Calculated properties

crystal, space group, system, functional, remark, cell volume per atom [A^3/atom], lab value
Pt, Im-3m, -, r2SCAN, -, 15.5, Pt (Fm-3m): volume = 15.09 Å³/atom (diffraction)
hafnium titanium chromium carbide HfTi3CrC5, "R3m, rhombohedral", -2.25% (0001) biaxial strain, PBEsol, -, 9.7, -
cadmium aluminum oxide CdAl2O4, "P2_1/m, monoclinic", -, PBEsol, -, 10.4, -
ordered Mg0.5Zn0.5S0.75Te0.25, "Pmmm, orthorhombic", -, PET-OMat-S (machine-learned potential), -, 19.4, -
HfNb2Si3Ge3, "C2, monoclinic", -, PBEsol, -, 15.5, -
La2AgHg, Fm-3m, -, PET-OMAD-S (machine-learned potential), -, 27.6, -
MgHgTe2, C2/c, -, LDA, -, 28.0, -
Pt2Li3, I4/mmm, -, MACE-MPA-0 (machine-learned potential), doubtful: it relaxed to a cell whose proportions differ from the given one's by over 8%, 14.4, -
intermetallic Mo3Rh4Co, "Cmm2, orthorhombic", -, r2SCAN, -, 14.0, -
calcium zinc oxide CaZn2O3, "Immm, orthorhombic", -, optB88-vdW, -, 11.8, -
CsBrCl2, "P6_3/mmc, hexagonal", +1% (0001) biaxial strain, vdW-DF, -, 52.3, -
MnCo7, P-6m2, -, MACE-MPA-0 (machine-learned potential), -, 11.0, -
ruthenium iron phosphide RuFeP2, "P2_1/m, monoclinic", +1% (001) biaxial strain, PBEsol, -, 12.2, -
intermetallic Ba2Au4Zn3Ga, "P-4m2, tetragonal", -, SevenNet-0 (machine-learned potential), -, 23.5, -
La2Cr2CSi2, I4/mmm, at 2 GPa, HSE06, -, 17.9, -
Sn3Ge2Si7, "P3m1, trigonal", -2% (11-20) biaxial strain, MACE-MPA-0 (machine-learned potential), -, 23.9, -
intermetallic BaIr2In9, "P6/mmm, hexagonal", -, r2SCAN, -, 24.9, "volume = 24.16 Å³/atom (293 K, diffraction)"
ordered SnSi0.5Ge2.5C, "Cm, monoclinic", -, PBEsol, -, 19.5, -
Cu5Pt3, P4/mmm, -, SevenNet-l3i5 (machine-learned potential), -, 13.4, -
zinc-blende HgS, -, -1.2% uniaxial strain parallel to [111], r2SCAN, -, 26.1, unstrained HgS (F-43m): volume = 25.05 Å³/atom (diffraction)
C28H20N2O2S2, P21/c, -, PET-MAD-S 1.6+D3(BJ) (machine-learned potential), -, 9.9, "volume = 10.08 Å³/atom (123 K, diffraction)"
sodium tantalum selenide Na3TaSe4, "I-42m, tetragonal", -, PET-OMAD-S (machine-learned potential), -, 31.8, -
Ca2AgBiS4, P2/m, -, optPBE-vdW, -, 23.4, -
VRe, Imma, -, r2SCAN, -, 13.8, -
intermetallic Pd2AuMg, "P4_2/mmc, tetragonal", -, PET-MAD-S 1.6 (machine-learned potential), -, 16.0, -
calcium iridium sulfide Ca5Ir3S12, "P-62m, hexagonal", +1.6% uniaxial strain parallel to [1-100], r²SCAN+D3(BJ)-ATM, -, 20.0, -
ordered Cs2Rb0.5K0.5Bi, "P-62m, hexagonal", -, PET-OMat-S (machine-learned potential), -, 57.0, -
intermetallic HfIr5Sn4, "P4/mmm, tetragonal", -, PET-OMat-S (machine-learned potential), -, 17.7, -
intermetallic Ta2NbW2Mo4, "C2/m, monoclinic", -, PBEsol, -, 16.0, -
BaZnSb2, P4/nmm, +2.4% biaxial strain in the (001) plane, HSE12s, -, 31.3, -
intermetallic IrCoCu2Al6, "P3m1, trigonal", -, r2SCAN, -, 14.6, -
intermetallic NbPtAg3Pd, "Pm, monoclinic", atomic ordering with Pm symmetry, PBEsol, -, 16.0, -